Simulation summary

When Al4N3P (space group R3m, No. 160) is calculated with PET-OMat-S (machine-learned potential), the G_H is 78.82 GPa, the E_VRH is 199.2 GPa, the elastic tensor component C11 is 242.0 GPa, the elastic tensor component C12 is 68.32 GPa, the elastic tensor component C13 is 82.22 GPa and the elastic tensor component C33 is 330.9 GPa.
We ran r²SCAN on Mg6CuGa (space group Amm2) (+1.5% shear strain between [100] and [010]) (remark: doubtful: the k-mesh, or the interpolation on it, may be too coarse) and found that its DOS near E_F (about ±0.2 eV) is 0.266 states/eV per atom.
We ran MS2 on TaAu3 (space group Pm-3m, No. 221) and found that its DOS near E_F (about ±0.2 eV) is 1.688 states/eV per atom and its average Fermi velocity is 2.048 10⁵ m/s.
We ran PET-MAD-S 1.6 (machine-learned potential) on Cs2SrZn2S4 (space group C2/m, No. 12) and found that its formation energy from the elements is -1.5 eV per atom.
We ran evGW0@PBEsol on Ba3SSe2 (space group P-3m1, No. 164) and found that its computed bandgap is 3.5 eV.
When Mn2FeNi9 (space group P-3m1) is calculated with PET-OMat-S (machine-learned potential), the B_0 is 182 GPa.
When In5GaAlN7 (space group R3m, No. 160) (-1% [0001] uniaxial strain) is calculated with GGA-PBEsol, the energy relative to the unstrained structure is 1.343 meV/atom and the uniaxial stress (+ tensile, − compressive) is -3.557 GPa.
When MgGeP2 (space group I-42d, No. 122) ((001)-plane biaxial strain: +3%) is calculated with PET-OMat-S (machine-learned potential), the energy relative to the unstrained structure is 8.807 meV/atom and the mean biaxial stress (tension positive) is 1.769 GPa.
When PdPtBi2O8 (space group P2/m, No. 10) ((100)-plane biaxial strain: -1%) is calculated with PBEsol+DMFT, the largest instantaneous d-shell moment m_inst is 1.142 μ_B.
We ran GGA-PBEsol on LiTiIrSn (space group F-43m, No. 216) and found that its average volume per atom is 15 Å³/atom.
When In5Ga3As8 (space group C2/m, No. 12) is calculated with r²SCAN, the density is 6.696 g/cc, the avg. NN distance r_NN is 2.720 Å, the length of lattice vector a is 13.60 Å, the lattice parameter b is 7.870 Å, the c-axis lattice parameter is 6.793 Å and the interaxial angle β in the conventional cell is 109.3 deg.
Experiment gives Li2HfF6 (P-31m) at ambient pressure a volume of 11.06 Å³/atom (293 K, diffraction). When Li2HfF6 (space group P-31m, No. 162) (external pressure of 6 GPa) is calculated with vdW-DF3-opt2, the average volume per atom is 10 Å³/atom.
In experiments on InN (P63mc), the volume is 15.39 Å³/atom (diffraction). We ran r2SCAN+D3(BJ) on cubic InN and found that its average volume per atom is 15 Å³/atom.
When Ti3Ru2Cu (space group P-3m1) is calculated with MACE-MPA-0 (machine-learned potential), the formation energy from the elements is -0.5 eV per atom.
We ran r2SCAN+rVV10 on K2MgCoH6 (space group P-3m1, No. 164) (external pressure of 2.5 GPa) and found that its DOS near E_F (about ±0.2 eV) is 0.288 states/eV per atom.
When PbGeSeO6 (space group P312, No. 149) (-0.75% [0001] uniaxial strain) is calculated with Hartree-Fock, the computed lowest direct band-gap energy E_dir is 11.09 eV.
When PuGe2 (space group C2/c) (+2.25% uniaxial strain along [001], other dimensions held) is calculated with GGA-PBEsol, the computed bandgap is 0.0 eV.
When Ti2Pt3 (space group Cmcm) is calculated with PET-OMat-S (machine-learned potential), the G_H is 51.96 GPa, the E_VRH is 142.5 GPa, the Poisson's ratio (Voigt–Reuss–Hill average) is 0.371, the speed of sound (longitudinal, polycrystalline) is 4.222 km/s, the shear sound speed (polycrystalline) is 1.909 km/s and the θ_D^el is 255.1 K.
We ran GGA-PBEsol on Zr5Ga2C3 (space group R-3m, No. 166) (remark: without LO-TO splitting) and found that its top zone-centre optical mode is 600 cm-1.
When Cd2SnGeP2As2 (space group C2) is calculated with r²SCAN, the formation energy from the elements is -0.2 eV per atom.
We ran r²SCAN on LaOsAl4 (space group Pmma) and found that its average volume per atom is 19 Å³/atom.
When Cs2GeClBr3 (space group Immm, No. 71) ((001) plane strained biaxially by -3%, remaining dimensions unchanged) is calculated with HSE, the computed bandgap is 1.6 eV.
We ran rVV10 on HgMoO4 (space group I41/a) and found that its G_H is 13.74 GPa, its E_VRH is 39.29 GPa and its Poisson's ratio (Voigt–Reuss–Hill average) is 0.429.
We ran EAM (force field) on Ti5CuNi2 (space group P42/mmc) and found that its G_H is 32.39 GPa, its E_VRH is 88.85 GPa, its maximum zone-centre vibrational frequency of the computational cell is 355.2 cm-1, its total-energy difference E − E(ordered I4/mmm) is -0.810 meV/atom, its Poisson's ratio (Voigt–Reuss–Hill average) is 0.372 and its speed of sound (longitudinal, polycrystalline) is 5.275 km/s.